Computed values

YSc2In3Te4S2 (C2)
functional: HSE06
calculated band gap: 0.95 eV

C49 hafnium digermanide, ε_biax = -1.5% in the (010) plane
functional: optB88-vdW
calculated band gap: 0.00 eV
measured: unstrained HfGe2 (Cmcm): band gap 0 eV (a metal, no gap)

MgZn3Te4 (Pm)
functional: HSEsol+SOC
calculated band gap: 1.86 eV
measured: MgZn3Te4 (alloy, F-43m): band gap 2.4 eV (UV-vis-NIR transmittance)

Pb3Ta2O8 (R-3m)
functional: LDA
calculated band gap: 2.89 eV